Q: What does non-SCC DFTB (tight binding) give for rhombohedral SiO2 [No. 155] (P = 20 GPa)?
A: The mean atomic volume is 11.3 Å³ per atom.
Measurements on SiO2 (P3221) at ambient pressure find a volume of 12.57 Å³/atom (diffraction).

Q: What does r²SCAN+rVV10 give for monoclinic Sn3ZrSe8 [No. 10]?
A: The mean atomic volume is 26.4 Å³ per atom.

Q: What does DFT (PBEsol) give for cubic AlNb3C [No. 221]?
A: The mean atomic volume is 15.5 Å³ per atom.

Task: estimate the OFR2 result for rhombohedral Pd3PtSr2 [No. 166].
Answer: mean atomic volume 19.7 Å³ per atom

Task: estimate the r²SCAN+D3(BJ)-ATM result for monoclinic In6CdZn2Y3 [No. 12].
Answer: mean atomic volume 22.6 Å³ per atom

Q: What does AM05+U give for Cu3VS3Se [R3m] (+1.5% uniaxial strain along [11-20])?
A: The mean atomic volume is 20.1 Å³ per atom.

Task: estimate the PBEsol+D3 result for tetragonal ZnHg2SeTe2 [No. 119].
Answer: mean atomic volume 29.4 Å³ per atom

Q: What does DFT (r2SCAN) give for orthorhombic Ti3ZrN2 [No. 74] (P = 8 GPa)?
A: The mean atomic volume is 12.8 Å³ per atom.

Task: estimate the revTPSS result for Sc2ZrAl6 [P6/mmm].
Answer: mean atomic volume 17.9 Å³ per atom

Task: estimate the hybrid DFT (HSE06) result for orthorhombic Ir4Ti3HfY2 [No. 21] (uniaxial strain ∥ [100]: -0.8%).
Answer: mean atomic volume 19.7 Å³ per atom

Task: estimate the DFT (r2SCAN) result for tetragonal Sn4PtIr [No. 123] (under biaxial strain of -0.8% in the (001) plane).
Answer: mean atomic volume 21.9 Å³ per atom

Task: estimate the HSEsol result for Cd2CuZnO4 [P-42m].
Answer: mean atomic volume 12.8 Å³ per atom

Task: estimate the DFT (LDA) result for tetragonal SnPd2Ag2Sb [No. 99].
Answer: mean atomic volume 18.0 Å³ per atom

Task: estimate the r²SCAN+D3(BJ) result for hexagonal CdCaAsH [No. 186] (uniaxial strain ∥ [11-20]: +0.5%).
Answer: mean atomic volume 19.8 Å³ per atom

Q: What does HSE12s give for DyIrSi3 [I4mm]?
A: The mean atomic volume is 16.8 Å³ per atom.

Task: estimate the DFT (r2SCAN) result for monoclinic Sn [No. 11].
Answer: mean atomic volume 36.5 Å³ per atom
Measurements on Sn (I41/amd) find a volume of 27.06 Å³/atom (298 K, diffraction).